First-principles data

## TiSe2, sheet
DFT (LDA) results
frequency of the lowest Γ-point optical mode (negative values denote imaginary frequencies): 139.9 cm^-1

## GeSe, sheet
DFT-PBEsol results
lattice parameter a: 3.943 angstrom
lattice constant b: 4.047 angstrom
nearest-neighbor distance averaged over all atoms: 2.504 angstrom
separation of the outermost nuclei along the surface normal: 2.650 angstrom

## BiInCs2Cl6 (P4/mmm, #123), shear strain of +3% between the [110] and [001] directions
DFT (r2SCAN) results
remark: doubtful
electronic density of states near the Fermi level (within about 0.2 eV): 0.164 states/eV per atom

## NbW3 (Pm-3m, #221)
DFT-PBEsol results
frequency of the lowest Γ-point optical mode (negative values denote imaginary frequencies): 105.4 cm^-1

## beta-iron monoboride (Pnma, #62), +2.25% axial strain in the [010] direction
DFT-PBE results
maximum distance from B to its first-shell neighbors: 1.816 angstrom
average transverse strain: -0.870 %

## CrMo3CN3 (Pm, #6)
DFT-PBE results
atomic volume: 9.8 A^3/atom

## titanium dioxide (P4_2/nmc, #137)
DFT-PBEsol results
average electron effective mass: 0.70 m0
expt.: TiO2 (anatase, I41/amd): electron mass 1 m_e (smallest effective mass, slightly oxygen-deficient)

## ordered HgS0.5Se0.5 (P-4m2, #115), -0.5% axial strain in the [001] direction
hybrid DFT (HSE06) results
computed band gap: 0.00 eV

## AlGaIn2P4 (P3m1, #156)
DFT-PBEsol results
atomic volume: 22.8 A^3/atom

## 14H-SiC (P3m1), +0.8% uniaxial strain along [11-20]
DFT-PBEsol results
atomic volume: 10.4 A^3/atom
expt.: unstrained SiC (P3m1): volume 10.35 Å³/atom (diffraction)

## Sn2GaInO6 (R3, #146)
SevenNet-0 (machine-learned potential) results
Hill shear modulus: 45.38 GPa
Young's modulus (Voigt–Reuss–Hill average): 122.8 GPa
c11: 219.1 GPa
c12: 129.9 GPa
c13: 99.79 GPa
c33: 177.3 GPa

## Hf2GeSiTe2 (P-4m2, #115), ε_biax = +1% in the (001) plane
DFT-PBEsol results
remark: doubtful
atomic volume: 20.8 A^3/atom

## Mo3W3B2P2 (Amm2, #38)
DFT-PBEsol results
maximum distance from W to its first-shell neighbors: 3.071 angstrom

## SnGeSSe (Pm, #6), ε_biax = -2% in the (001) plane
HSE06@PBE results
computed direct band gap: 0.792 eV

## BiSbTe2 (P3m1, #156)
MACE-MPA-0+D3(BJ) (machine-learned potential) results
atomic volume: 32.7 A^3/atom

## PtCo4Fe5 (P4/mmm, #123)
DFT (LDA) results
magnetic moment: 2.04 Bohr magnetons per atom

## SnSi5Ge6 (Pm, #6), shear strain of +3.6% between the [010] and [100] directions
GFN1-xTB (tight binding) results
computed band gap: 0.16 eV

## GaIn3Se3S (P3m1, #156)
r2SCAN+D3(BJ) results
atomic volume: 27.5 A^3/atom

## ZrVC2 (R-3m)
DFT-PBE results
ΔE_f: -0.61 eV per atom

## InGa2AsSb2 (P3m1, #156)
revPBE results
electronic density of states near the Fermi level (within about 0.2 eV): 0.074 states/eV per atom

## ZnSnO2 (P4/nmm, #129)
DFT (LDA) results
atomic volume: 14.2 A^3/atom

## PdPtCo2 (Pmmm, #47), ε_biax = +0.75% in the (001) plane
PET-OMat-S (machine-learned potential) results
average in-plane stress (tensile positive): 2.602 GPa

## Cd2SSe (R3m)
DFT-PBEsol results
incompressibility: 57 GPa

## O3-potassium chromium disulfide, (0001) in-plane biaxial strain of -3.6%, no out-of-plane cell relaxation
DFT (r2SCAN) results
computed band gap: 1.73 eV